Computed values

orthorhombic Fe2CoPd (space group Pmmm, No. 47) | LDA | near-Fermi-level density of states (DOS, window half-width ≈ 0.2 eV) 1.153 states/eV per atom | ⟨vF⟩ 2.553 10⁵ m/s | spin polarisation of the electronic states near the Fermi level -50.15 % | maximum site-projected spin moment 2.599 μ_B
cubic Zr3Mg (space group Pm-3n, No. 223) | GGA-PBEsol | formation energy from the elements 0.09 eV atom⁻¹
KF (space group Fm-3m) | LDA | density ρ 2.823 g/cm3 | average nearest-neighbor distance 2.576 Å | lattice parameter a 5.151 Å | average distance from the K site to its 6 nearest neighbors 2.576 Å [measured: density 2.5257 g/cm³ (NaCl structure, 295 K), a = 5.35 Å (experimental value quoted from Bührer)]
beta-H2CoO2 | PBE+D2 | magnetic moment 0.60 Bohr magnetons per atom
monoclinic CuAlAs2P2 (space group C2, No. 5) | GGA-PBEsol | effective mass of electrons 0.26 mₑ
tetragonal RhNiAl2 (space group P4/mmm, No. 123), 3 GPa | GGA-PBE | lattice parameter a 2.945 Å | c lattice constant 5.833 Å | density ρ 7.076 g/cm3 | average nearest-neighbor distance 2.525 Å | distance from nickel to the closest atom in its first coordination shell 2.507 Å | largest Ni–ligand distance in the first coordination shell 2.507 Å
Ga3P2As (space group P3m1) | PET-MAD-S 1.6 (machine-learned potential) | mean atomic volume 21.1 Å^3/atom
tetragonal V2Ir3Cu3 (space group P-4m2, No. 115), 20 GPa | WC | near-Fermi-level density of states (DOS, window half-width ≈ 0.2 eV) 0.928 states/eV per atom
Ba2FeTaO6 (space group P4/mmm), -1.5% biaxial strain in the (001) plane | GGA-PBE (remark: not the ground state) | strain along the (001) plane normal 1.615 %
hexagonal Mg4PBr5 (space group P-62m, No. 189), cell parameters taken from Mg4PCl5 | r²SCAN (remark: without LO-TO splitting) | top zone-centre optical mode 440 cm⁻¹
hexagonal ordered Si0.5Sn0.5 (space group P6_3mc, No. 186) | LDA | stiffness matrix element C44 31.98 GPa | isotropic Poisson ratio (VRH) 0.245 | calculated Vickers hardness (empirical relation) 6.078 GPa | longitudinal acoustic velocity (polycrystalline average) 5.062 km/s | polycrystalline transverse sound velocity 2.941 km/s | Debye temperature from elastic constants 327.2 K
SnGeSi14 (space group P-42m) | GFN1-xTB (tight binding) | stiffness matrix element C44 51.37 GPa
tetragonal Rb2Sn2O5 (space group P4/mmm, No. 123) | SevenNet-l3i5 (machine-learned potential) | minimum optical phonon frequency ω_min at the Γ point (imaginary modes negative) 82.42 cm⁻¹
monoclinic Zn2SnGeN4 (space group Pc, No. 7), uniaxially strained by +1.5% along [001], zero transverse strain | GGA-PBE (remark: doubtful: the differences between the cells may be largely numerical noise or rounding) | hole eff. mass (directional harmonic avg.) 0.262 mₑ
BaGd (space group Pm-3m), +1% biaxial strain in the (001) plane | LDA | density ρ 6.328 g/cm3 | average nearest-neighbor distance 3.690 Å | distance from gadolinium to the closest atom in its first coordination shell 3.690 Å | largest Gd–ligand distance in the first coordination shell 3.690 Å | strain along the (001) plane normal -1.904 %
tetragonal YSmCuO4 (space group I4mm, No. 107) | MACE-MPA-0 (machine-learned potential) | minimum optical phonon frequency ω_min at the Γ point (imaginary modes negative) 105.8 cm⁻¹
tetragonal CdPb3SeTe3 (space group P4/mmm, No. 123) | PET-OMat-S (machine-learned potential) | mean atomic volume 32.8 Å^3/atom
TiSnS4, two-dimensional (2D) nanosheet | GGA-PBEsol (remark: doubtful) | workfunction 6.29 eV
nickel(II) oxide (NiO), two-dimensional (2D) nanosheet | GGA-PBEsol | workfunction 4.88 eV
monoclinic MgSnZn2O4 (space group C2/m, No. 12), 8 GPa | revPBE+U | computed energy gap 0.64 eV
hexagonal Pd6GeSi2 (space group P-62m, No. 189) | MACE-MPA-0 (machine-learned potential) | mean atomic volume 14.8 Å^3/atom
rhombohedral CsO3Cl (space group R3m, No. 160), cell parameters taken from RbO3Cl | GW (G₀W₀@PBE) | computed smallest direct gap 8.278 eV
cubic RuCoGa2 (space group Fm-3m, No. 225) | GGA-PBEsol | isotropic Poisson ratio (VRH) 0.302 | longitudinal acoustic velocity (polycrystalline average) 5.877 km/s | polycrystalline transverse sound velocity 3.128 km/s | Debye temperature from elastic constants 448.4 K
Ge4C (space group C2/m) | GGA-PBEsol | average distance from the C site to its 4 nearest neighbors 2.068 Å
cubic BTO (space group Pm-3m, No. 221) | GGA-PBEsol | effective mass of electrons 0.57 mₑ [measured: BaTiO3 (P4mm): electron mass 6.5 m_e (n-type)]
HgPSeS2, two-dimensional (2D) nanosheet, cell parameters taken from HgSbSeS2 | HSE06@PBE | computed energy gap 2.67 eV
HfTiSe2Te2, two-dimensional (2D) nanosheet | AM05 (remark: doubtful) | workfunction 4.90 eV
tetragonal ordered CoGa0.5Al0.5 (space group P4/mmm, No. 123), biaxially strained by +0.8% in the (100) plane | WC | near-Fermi-level density of states (DOS, window half-width ≈ 0.2 eV) 0.545 states/eV per atom | ⟨vF⟩ 2.535 10⁵ m/s
orthorhombic MnNbS4 (space group Amm2, No. 38), biaxially strained by +1.6% in the (100) plane | rev-vdW-DF2 (remark: doubtful) | near-Fermi-level density of states (DOS, window half-width ≈ 0.4 eV) 0.483 states/eV per atom | strain energy per atom 4.278 meV atom⁻¹
ZrPtS4, sheet, +1% uniaxial strain in its plane, at right angles to a shortest lattice vector | GFN1-xTB (tight binding) | minimum optical phonon frequency ω_min at the Γ point (imaginary modes negative) 16.17 cm⁻¹
monoclinic ordered Sn0.5Si0.5O2 (space group P2, No. 3), uniaxially strained by +1.5% along [010], zero transverse strain | GGA-PBE (remark: doubtful) | hole eff. mass (directional harmonic avg.) 5.545 mₑ
rhombohedral GaBP2 (space group R3m, No. 160), biaxially strained by +1.6% in the (0001) plane | r2SCAN+D3(BJ) | effective mass of electrons 0.33 mₑ